{"formula": "HfSiC2", "sg": "P3m1", "xc": "DFT-r2SCAN", "theoretical E_g^dir [eV]": 0.895}
{"formula": "AgCrS2 (silver chromium disulfide)", "sg": "R3m", "measured": "volume = 17.93 Å³/atom (4 K, diffraction)", "xc": "DFT-r2SCAN", "volume [A^3/atom]": 18.3}
{"formula": "HfVO4", "sg": "Pmc2_1", "case": "under uniaxial strain of -0.5% in the [001] direction", "xc": "DFT-r2SCAN", "DOS within ~0.4 eV of E_F [states/eV per atom]": 0.142, "spin polarization around the Fermi energy [%]": 98.33, "largest local magnetic moment (spin contribution) [Bohr magnetons]": 1.062}
{"formula": "InGaSeTe", "sg": "P-6m2", "case": "(0001) biaxial strain, ε = +0.5%", "xc": "PBE+D3(BJ)", "remark": "doubtful: differences from other cells or methods may come from unequal k-meshes, smearings or other settings; without LO-TO splitting", "highest phonon wavenumber at q = 0 (without LO–TO splitting) [1/cm]": 275}
{"formula": "Ca3Fe4Ga4", "sg": "I-43m", "xc": "DFT-PBE", "volume [A^3/atom]": 19.3}
{"formula": "SnSi2Ge3", "sg": "I-4m2", "xc": "MACE-MPA-0 (machine-learned potential)", "G_Hill [GPa]": 28.15, "Hill-averaged Young's modulus [GPa]": 73.62, "elastic stiffness c11 [GPa]": 106.8, "elastic stiffness c12 [GPa]": 35.69, "elastic stiffness c13 [GPa]": 50.70, "elastic stiffness c33 [GPa]": 86.40}
{"formula": "GeS", "sg": "Cmcm", "measured": "GeS (Pnma): smallest direct gap = 1.6 eV (single crystal, room-temperature absorption)", "xc": "HSE06@PBE", "theoretical E_g^dir [eV]": 1.432}
{"formula": "ZrTi3O8", "sg": "C2/m", "case": "(001) biaxial strain, ε = -2%", "xc": "PET-MAD-S 1.6 (machine-learned potential)", "volume [A^3/atom]": 10.8}
{"formula": "AgBi2", "sg": "P2_1/m", "xc": "MACE-MPA-0 (machine-learned potential)", "volume [A^3/atom]": 29.5}
{"formula": "rutile hafnium oxide", "case": "(001) biaxial strain, ε = +3.6%", "xc": "DFT-PBE", "E_strained − E_unstrained [meV/atom]": 33.98, "average in-plane stress (tensile positive) [GPa]": 11.51}
{"formula": "TiVO4", "sg": "I-4m2", "case": "+3.6% uniaxial strain along [001]", "xc": "DFT-PBE", "volume [A^3/atom]": 11.5}
{"formula": "Cu3TeS3Cl", "sg": "R3m", "case": "(10-10) biaxial strain, ε = -0.8%", "xc": "r²SCAN0", "theoretical E_g^dir [eV]": 2.715}